{"formula": "Cu2 La2 S5", "sg": "#84", "xc": "r²SCAN", "cell volume per atom [Å³/atom]": 22}
{"formula": "Co2 Ni1 Pd3", "sg": "#12", "xc": "EAM (force field)", "cell volume per atom [Å³/atom]": 13}
{"formula": "C1 N3 Nb3 Ti1", "sg": "#156", "xc": "r²SCAN", "cell volume per atom [Å³/atom]": 11}
{"formula": "3R-TaS2", "case": "uniaxially strained by +0.5% along [1-100]", "xc": "r²SCAN+D3(BJ)", "cell volume per atom [Å³/atom]": 19, "experiment": "unstrained TaS2 (Fmm2): volume 35.06 Å³/atom (diffraction)"}
{"formula": "Ge1 O3 Sn2", "sg": "#15", "xc": "r²SCAN", "cell volume per atom [Å³/atom]": 16}
{"formula": "C4 Ge3 Si1", "sg": "#187", "case": "uniaxially strained by -2% along [11-20]", "xc": "GFN1-xTB (tight binding)", "remark": "doubtful: it relaxed to a cell whose proportions differ from the given one's by over 8%", "cell volume per atom [Å³/atom]": 18}
{"formula": "Ag1 Ni1 Si2 Zr1", "sg": "#119", "xc": "TM", "cell volume per atom [Å³/atom]": 15}
{"formula": "Al2 Fe1 Ni1", "sg": "#123", "xc": "SCAN+rVV10", "cell volume per atom [Å³/atom]": 11}